DFT results

With evGW@r2SCAN, we obtain for B-tantalum pentoxide (under biaxial strain of -1% in the (100) plane) a computed bandgap energy of 5.23 eV. In the lab, unstrained Ta2O5 (phase not stated) shows a band gap of 4.2 eV (300 K).
Calculations on ZrPt₂SSe₅ (P3m1) (in the VPt₂SSe₅ lattice) with HSE06+D3(BJ) yield a mean density of states in a window of roughly ±0.2 eV centred on E_F of 0.100 states/eV per atom.
Calculations on CaSnCd2O4 (P1) with PBEsol yield an average electron effective mass of 0.80 mₑ.
With PBEsol, we obtain for AgNCO (R3m) (in the NaNCO lattice) a computed bandgap energy of 1.69 eV.
With HISS, we obtain for Cd3Y4Fe2 (P2/m) (spins alternating (010) planes) a net magnetic moment μ of 0.00 μB per atom.
With r²SCAN, we obtain for WMo₂VO₈ (P2/m) a volume of 10.7 Å³ per atom.
With PBEsol, we obtain for W₂Pt₂AgAu (Imma) a volume of 15.8 Å³ per atom.
With r²SCAN, we obtain for Ir₃Ni₅ (Cmmm) a volume of 12.0 Å³ per atom.
With LDA, we obtain for PuGe₃ (P4/mmm) (remark: doubtful: it includes the strain energy of another functional's geometry) an enthalpy of formation of -0.53 eV/atom.
With PET-OMat-S (machine-learned potential), we obtain for KWOsO₆ (P312) a lowest Γ-point phonon frequency excluding acoustic modes (imaginary reported as negative) of 84.70 cm^-1.
With PET-MAD-S 1.6 (machine-learned potential), we obtain for V₆AlSn (R3̄) a volume of 14.4 Å³ per atom.
Calculations on La₆Mn₂InGaS₁₄ (P3) (spin-restricted) with PBEsol (remark: doubtful: this method may have relaxed the cell to another structure than the given one) yield a volume of 21.7 Å³ per atom.
With PET-OMat-S (machine-learned potential), we obtain for PuIn₂ (Fd3̄m) a volume of 26.0 Å³ per atom.
Calculations on SrMgYTaO₆ (F4̄3m) with SCAN+rVV10 yield a volume of 12.1 Å³ per atom.
Calculations on Hf₃RhFe₂Al₃ (P6̄2m) with HSE06 yield an enthalpy of formation of -0.32 eV/atom.
Calculations on Na₂Zn₃Cd₅P₂As₄ (Fmm2) with r²SCAN yield a volume of 23.2 Å³ per atom.
Calculations on Hg₃S₂Se (P4̄m2) (P4̄m2 ordered phase, 22% dissimilar pairs) with revPBE0 yield a computed bandgap energy of 0.79 eV.
With r²SCAN, we obtain for Ni₅Sn (Cmmm) (under biaxial strain of +3% in the (001) plane) an E_strained − E_unstrained of 10.79 meV atom⁻¹ and an average in-plane normal stress (+ tensile, − compressive) of 4.647 GPa.
Calculations on Ba₅YC₆ (C2/m) with PBEsol yield an enthalpy of formation of 1.21 eV/atom.
Calculations on niobium diarsenide (C2/m) with HSE06 yield a volume of 17.7 Å³ per atom. In the lab, it shows a volume of 18.01 Å³/atom (295 K, diffraction).
With PET-OMAD-S (machine-learned potential), we obtain for CoPdS3 (R3c) a B_0 of 134 GPa.
Calculations on MgZnSiO₄ (Cm) with WC (remark: doubtful: it includes the strain energy of another functional's geometry) yield an enthalpy of formation of -2.30 eV/atom.
With SevenNet-l3i5 (machine-learned potential), we obtain for LiGaCl4 (I-4) (at 2 GPa) a volume of 24.0 Å³ per atom.
Calculations on Sn₂ZnCdTe₄ (P3m1) (under biaxial strain of +2% in the (0001) plane) with r2SCAN+rVV10 yield a strain along the (0001) plane normal of -1.167 %.